Computed values

rev-vdW-DF2 run on B2NP in P-6m2 finished: heat of formation = 0.1 eV atom⁻¹
DFT-PBEsol run on ordered Sn0.0625Ge0.9375 in P3m1 finished: heat of formation = 0.0 eV atom⁻¹
DFT-PBEsol run on KLaSn2O6 in P4/mmm, started as P4/mmm finished: heat of formation = -2.2 eV atom⁻¹
DFT-r2SCAN run on HfSiC2 in P3m1 (remark: doubtful: it includes the strain energy of another functional's geometry) finished: heat of formation = -0.3 eV atom⁻¹
DFT-PBEsol run on Co2FeAl in Cmcm finished: heat of formation = -0.3 eV atom⁻¹ [observed: Co2FeAl (alloy, Pm-3m): formation enthalpy -90 kJ/mol, or -0.2332 eV/atom (298 K, high-temperature direct synthesis calorimetry)]
PET-MAD-S 1.6 (machine-learned potential) run on HfMoN2 in P-6m2 finished: heat of formation = -1.0 eV atom⁻¹
vdW-DF-cx run on CaSc2HfO6 in R32 (remark: doubtful: it includes the strain energy of another functional's geometry) finished: heat of formation = -3.6 eV atom⁻¹
DFT-PBEsol run on Lu3Pt2CoBi3 in Imm2 finished: heat of formation = -0.8 eV atom⁻¹
DFT-PBEsol run on lanthanum silver oxysulfide in P3m1 finished: heat of formation = -1.8 eV atom⁻¹
PET-OMat-S (machine-learned potential) run on RuCoIrSi6 in P3m1 finished: heat of formation = -0.4 eV atom⁻¹
MACE-MPA-0 (machine-learned potential) run on ordered Ge0.25Si0.75O2 in Pmmm finished: heat of formation = -2.5 eV atom⁻¹
PET-OMat-S (machine-learned potential) run on TiCo6Ge4Si2 in P-6m2 finished: heat of formation = -0.4 eV atom⁻¹
SevenNet-0 (machine-learned potential) run on zinc-blende Si0.5Ge0.5 finished: heat of formation = 0.0 eV atom⁻¹
MACE-MPA-0 (machine-learned potential) run on Y2GeSiO7 in Pm finished: heat of formation = -3.1 eV atom⁻¹
DFT (LDA) run on LaFeTe3 in Pm-3m (remark: doubtful) finished: heat of formation = -0.5 eV atom⁻¹
DFT (LDA) run on Ni2TeCS2 in P21 (remark: doubtful: it includes the strain energy of another functional's geometry) finished: heat of formation = 0.2 eV atom⁻¹